First-principles data

iridarsenite (iridium diarsenide) by r2SCAN meta-GGA → calculated least direct gap 1.20 eV, calculated band gap with spin-orbit coupling 0.87 eV [measured: optical gap 1.0 eV (300 K, direct, approximate)]
chalcopyrite AgInSe2 [I-42d] by r2SCAN+rVV10 → calculated least direct gap 0.37 eV [measured: band gap 1.24 eV (chalcopyrite)]
Ba3FeO5 [Pnma] by r2SCAN+U → calculated least direct gap 0.31 eV
Zr3PbO7 [P2_1/m] by r2SCAN meta-GGA → calculated least direct gap 3.87 eV, calculated band gap with spin-orbit coupling 3.24 eV
Ga2BiS4 [P4/nnc] by r2SCAN meta-GGA → calculated least direct gap 3.03 eV, calculated band gap with spin-orbit coupling 2.05 eV
3R-MoSeS [R3m] by r2SCAN+rVV10 → calculated least direct gap 1.67 eV
BaP2 [P2_1/c] by r2SCAN+rVV10 → calculated least direct gap 0.72 eV
rutile germanium dioxide [P4_2/mnm] by r2SCAN meta-GGA → calculated least direct gap 2.51 eV [measured: optical gap 5.35 eV (rutile, direct-allowed transition)]
BeTlBr3 [C2/m] by r2SCAN+rVV10 → calculated least direct gap 3.95 eV, calculated band gap with spin-orbit coupling 3.48 eV
barium trimolybdate [P2_1/c] by r2SCAN meta-GGA → calculated least direct gap 2.79 eV
Al2Si2O5(OH)4 [Cc] by r2SCAN+rVV10 → calculated least direct gap 5.85 eV
inverse spinel Zn2SnO4 [Imma] by r2SCAN meta-GGA → calculated least direct gap 1.58 eV, calculated band gap with spin-orbit coupling 1.59 eV
CaNb2O11P2 [C2/c] by r2SCAN meta-GGA → calculated least direct gap 3.13 eV
Li2Mg2P3O9N [P213] by r2SCAN meta-GGA → calculated least direct gap 6.34 eV
InMg2AgS4 [I-42m] by r2SCAN meta-GGA → calculated least direct gap 2.22 eV
ZrTe1.5Se1.5 [P2_1/m], disordered solid solution by HSE06 hybrid DFT → calculated least direct gap 0.80 eV
C9H6O8Pb2 [P-1] by r2SCAN+rVV10 → calculated least direct gap 3.27 eV, calculated band gap with spin-orbit coupling 3.23 eV
Tl2PdI4Br2 [C2/m] by r2SCAN+rVV10 → calculated least direct gap 0.15 eV, calculated band gap with spin-orbit coupling 0.14 eV
HfBa2O4 [I4/mmm] by r2SCAN meta-GGA → calculated least direct gap 4.04 eV, calculated band gap with spin-orbit coupling 3.83 eV
BiPaSe4 [P2/m] by r2SCAN+rVV10 → calculated least direct gap 1.54 eV, calculated band gap with spin-orbit coupling 1.25 eV
TaLi5O5 [C2/m] by r2SCAN meta-GGA → calculated least direct gap 4.42 eV, calculated band gap with spin-orbit coupling 4.27 eV
MgHg2Te3 [Cc] by r2SCAN+rVV10 → calculated least direct gap 0.67 eV, calculated band gap with spin-orbit coupling 0.43 eV
gillespite-type CrCaSi4O10 by r2SCAN+U → calculated least direct gap 3.33 eV
Ba2B10O17 [P-1] by r2SCAN meta-GGA → calculated least direct gap 6.55 eV
AuPbF5 [C2/c] by r2SCAN+rVV10 → calculated least direct gap 1.73 eV, calculated band gap with spin-orbit coupling 1.78 eV
Pt3Ta2S8 [Pbam] by r2SCAN meta-GGA → calculated least direct gap 1.02 eV, calculated band gap with spin-orbit coupling 0.80 eV
KAgSe [P4/nmm] by r2SCAN+rVV10 → calculated least direct gap 0.91 eV
RuSi1−xGex (x = 0.109) [P2_13], disordered solid solution by HSE06 hybrid DFT → calculated least direct gap 0.83 eV, calculated gap bowing 0.21 eV
β-NaFeO2-type magnesium silicon nitride by r2SCAN meta-GGA → calculated least direct gap 5.18 eV [measured: MgSiN2 (Pna21): smallest direct gap 6.35 eV (film, optical transmittance)]
stannite-type CoCu2SiS4 by r2SCAN meta-GGA → calculated least direct gap 0.85 eV
CaTe2O5 [P2_1/c] by r2SCAN meta-GGA → calculated least direct gap 3.97 eV, calculated band gap with spin-orbit coupling 3.88 eV
CdAg4Ge2S7 [Cc] by r2SCAN meta-GGA → calculated least direct gap 1.23 eV